How well do first-principles methods describe CsLi7(P2O7)2 (P-1)?

Volume. Calculations give 12.02 Å³/atom with r2SCAN. Measurements give 12.04 Å³/atom (293 K, diffraction).